Calculated properties

CaAl3AmO7 (P2_1)
functional: r2SCAN
mean Bader charge (Ca): 1.65 e
mean Bader charge (Al): 2.55 e
mean Bader charge (Am): 2.17 e
mean Bader charge (O): -1.64 e

ThBrF3 (Pnma)
functional: r2SCAN
formation energy: -3.8 eV per atom

EuH2 (P6_3/mmc)
functional: HSE06
theoretical least direct gap: 1.53 eV
measured: EuH2 (Pnma): band gap 1.85 eV (optical absorption)

ZnCoTi(PO4)3 (R3c)
functional: r2SCAN+U shifted to the HSE06 gap
onset of direct absorption at 1 per μm: 3.12 eV
theoretical onset above band gap: 0.05 eV
onset of direct absorption at 10 per μm: 3.22 eV
direct absorption at 589 nm: 0.00 per μm
efficiency of an ideal solar cell 0.5 μm thick by direct absorption: 3.4 %

Ca2Mg3Zn4 (C2/m)
functional: r2SCAN
absorption of a small sphere in water (400 to 700 nm): 18 μm²/μm³
absorption of a small sphere in water (700 to 1350 nm): 2.7 μm²/μm³

CrTa2O6 (C2/m)
functional: HSE06
theoretical least direct gap: 2.90 eV
theoretical band gap with spin-orbit coupling: 2.83 eV

InNb4Te8 (Imm2)
functional: r2SCAN+rVV10
effective density of valence states at 300 K: 1.1e+20 per cm³
distance to the next valence band of its spin: 0.21 eV
distance to the valence top of the other spin: 0.12 eV

BiOF (Pbcm)
functional: r2SCAN shifted to the HSE06 gap
onset of direct absorption at 1 per μm: 5.06 eV
theoretical onset above band gap: 0.64 eV
onset of direct absorption at 10 per μm: 5.64 eV
direct absorption at 589 nm: 0.00 per μm
efficiency of an ideal solar cell 0.5 μm thick by direct absorption: 0.0 %

MgAg2Al2 (C2/m)
functional: r2SCAN
bulk modulus: 84 GPa

Na3Ce3GeS8 (R-3m)
functional: r2SCAN+rVV10
states at the Fermi level per eV per atom of its element (Ce 5d): 0.040
states at the Fermi level per eV per atom of its element (Ce 4f): 4.74
states at the Fermi level per eV per atom of its element (Ge 4s): 0.22
states at the Fermi level per eV per atom of its element (Ge 4p): 0.003
states at the Fermi level per eV per atom of its element (S 3p): 0.056

CaFeV(P2O7)2 (P1)
functional: r2SCAN+U shifted to the HSE06 gap
theoretical onset above band gap: 0.71 eV
onset of direct absorption at 10 per μm: 3.87 eV
direct absorption at 589 nm: 1.7 per μm
efficiency of an ideal solar cell 0.5 μm thick by direct absorption: 9.5 %

C17H13IN2O2Pd (P-1)
functional: r2SCAN+rVV10
mean Bader charge (N): -1.29 e
mean Bader charge (H): 0.13 e
mean Bader charge (Pd): 0.48 e
mean Bader charge (C): 0.19 e
mean Bader charge (O): -1.21 e
mean Bader charge (I): -0.41 e

L12 AgAu3 (Pm-3m)
functional: r2SCAN
theoretical band gap: 0.0 eV

Y5Fe2Te2 (Cmcm)
functional: r2SCAN+rVV10
elastic constant (C44): 44.2 GPa
elastic constant (C55): 30.5 GPa
elastic constant (C66): 43.1 GPa

Hf2BTe (R-3m)
functional: r2SCAN
mean interband ε2 from 800 to 2500 nm: 8.2

La5Sn2N2 (P4/mmm)
functional: r2SCAN+rVV10
mean Bader basin volume (La): 24.2 Å³
mean Bader basin volume (Sn): 47.2 Å³
mean Bader basin volume (N): 17.8 Å³

TlBr2F (C2/m)
functional: r2SCAN+rVV10
formation energy: -1.0 eV per atom

K2BaP2O7 (R32)
functional: r2SCAN shifted to the HSE06 gap
refractive index at long wavelengths: 1.54
electronic permittivity: 2.37
refractive index at 589 nm: 1.55
birefringence at long wavelengths: 0.010
birefringence at 589 nm: 0.010
Abbe number: 73

SrZrSb (P4/nmm)
functional: r2SCAN+rVV10
mean Bader basin volume (Sr): 21.3 Å³
mean Bader basin volume (Zr): 22.1 Å³
mean Bader basin volume (Sb): 43.9 Å³

TiFeIr6 (P4/mmm)
functional: r2SCAN+SOC
magnetic anisotropy constant: 2.80 MJ/m³
magnetic anisotropy energy: 2.0 meV per magnetic atom

Pd4SbTe (Cmc2_1), antimony-121 Mössbauer spectra
functional: r2SCAN
isomer shift against InSb (Sb): 0.84 mm/s
quadrupole coupling (Sb): -6.40 mm/s
field gradient Vzz (Sb): 14.6 ×10²¹ V/m²
field gradient's asymmetry (Sb): 0.14

LaZn5Al7 (Imm2)
functional: r2SCAN
bulk modulus: 84 GPa

BaSiTe3 (P-1)
functional: r2SCAN+rVV10 shifted to the HSE06 gap
refractive index at 589 nm (at 23° from a): 3.03
refractive index at 589 nm (at 40° from c): 3.50
refractive index at 589 nm (at 26° from b): 3.75

BaLa4Cu5O12 (P4/m)
functional: r2SCAN
elastic constant (C11): 199 GPa
elastic constant (C12): 90.9 GPa
elastic constant (C13): 86.2 GPa
elastic constant (C33): 264 GPa
elastic constant (C44): 30.5 GPa
elastic constant (C66): 69.2 GPa